At the r2SCAN+rVV10 level, orthorhombic SnO$_{2}$ in Pbcn shows a V/N of 11.9 Å³/atom. In experiments on SnO2 (P42/mnm), the volume is 11.92 Å³/atom (diffraction). According to DFT-r2SCAN, rhombohedral CsSbF$_{6}$ in R-3 has a density of 4.23 g cm⁻³ and an E$_{hull}$ (compound itself excluded from the hull) of -101 meV per atom. According to HSE06, of the electrons alone, at long wavelengths, triclinic V$_{2}$Ba$_{2}$O$_{7}$ in P-1 has a birefringence magnitude of 0.048 and a real part of the refractive index of 1.793. According to DFT-r2SCAN, the (0001) surface plane of trigonal Sn$_{2}$Ni$_{3}$Mn in P-3m1 has an E$_{surf}$ of 0.99 J/m². According to HSE06+D3, orthorhombic ZnMg$_{2}$Rb$_{3}$As$_{3}$ in Cmme has an E$_{f}$ of -0.73 eV/atom. At the DFT-r2SCAN level, tetragonal Al$_{2}$Ru$_{2}$Si in I4mm shows a shear modulus of 139 GPa and an elastic modulus of 342 GPa. At the PBEsol, with faces that a learned potential relaxed and DFT didn't level, Ba2TiO4 in P21/c shows a formation energy of a 5 nm nanoparticle from MLIP-relaxed slabs (no DFT relaxation) of -2.979 eV/atom. According to DFT-r2SCAN, tetragonal NbHfC$_{2}$ in P4/mmm has a magnetic moment per atom of 0.00 μB/atom. According to r2SCAN+rVV10, orthorhombic AlMg$_{4}$LiK$_{6}$Sb$_{2}$As$_{4}$ in C222 has a bulk modulus B$_{0}$ of 29 GPa. At the DFT-r2SCAN level, orthorhombic W$_{2}$B$_{3}$ in Pnma shows a bulk modulus B$_{0}$ of 344 GPa. According to r2SCAN+U, the (010) surface plane of monoclinic BaMn$_{3}$P$_{4}$O$_{14}$ in P2$_{1}$/c has an ionization potential (IP) of 6.97 eV. At the r2SCAN+rVV10 level, the (10-14) surface plane of rhombohedral Sr$_{4}$BaO$_{5}$ in R-3m shows an ionization potential (semilocal DFT) of 2.68 eV and an electron affinity at the semilocal level of -0.72 eV. At the PBEsol against the same mixture relaxed again level, hexagonal ScBe$_{3}$N$_{3}$ in P6$_{3}$/mmc (compare: mixture) shows a PBEsol decomposition energy ΔE$_{decomp}$ (compound minus competing-phase mixture) of 74 meV per atom. At the DFT-r2SCAN level, Ce5Si4 in P6/mmm shows a V/N of 24.7 Å³/atom. According to DFT-r2SCAN, triclinic BeMn$_{15}$MgCa$_{7}$P$_{16}$ in P1 has a shear modulus of 45 GPa and an elastic modulus of 111 GPa. According to a learned potential, tetragonal PtTa in P4/mmm has an energy difference E(lowest other structure found) − E(crystal) with both relaxed by an ML potential instead of DFT of 17 meV per atom. According to DFT-r2SCAN, rhombohedral V$_{2}$O$_{3}$ has a mean specific surface energy of the Wulff polyhedron of 1.48 J/m², an area fraction of the dominant facet family in the Wulff shape of 40 %, a flatness of the Wulff polyhedron of 1, an elongation of the equilibrium crystal habit of 1.02, a sphericity Ψ of the equilibrium particle shape of 0.95 and a formation energy of a 5 nm nanoparticle of -2.537 eV/atom. According to r2SCAN+U, monoclinic W$_{2}$O$_{11}$P$_{2}$ in P2$_{1}$/c has a V/N of 12.7 Å³/atom. According to DFT-r2SCAN, MgTa2N4 in Fd-3m has a magnetic moment per atom of 0.00 μB/atom. According to DFT-r2SCAN, orthorhombic AgAcO$_{3}$ in Pnma has a V/N of 15.3 Å³/atom. According to DFT-r2SCAN, rhombohedral Nb$_{4}$GaS$_{8}$ in R3m (remark: the magnetic order is undecided) has a largest atom-resolved magnetic moment of 0.31 Bohr magnetons, a μ_0M_s of 0.05 T and an energy by which FM order is favored over the best competing order of -1 meV per magnetic atom. At the DFT-r2SCAN level, tetragonal W$_{2}$AlO$_{6}$ in P4$_{2}$/mnm shows a density of 8.82 g cm⁻³, an E$_{hull}$ (compound itself excluded from the hull) of 23 meV per atom and an energy of cohesion of 6.55 eV/atom. At the DFT-r2SCAN level, cubic NiMgH$_{3}$ in Pm-3m shows a density of 3.92 g cm⁻³, an E$_{hull}$ (compound itself excluded from the hull) of 34 meV per atom, an energy of cohesion of 2.86 eV/atom and an electronic DOS g(E$_{F}$) of 0.12 per eV per atom. According to DFT-r2SCAN, monoclinic NiCoSi$_{2}$ in P2$_{1}$ has an E$_{f}$ of -0.45 eV/atom.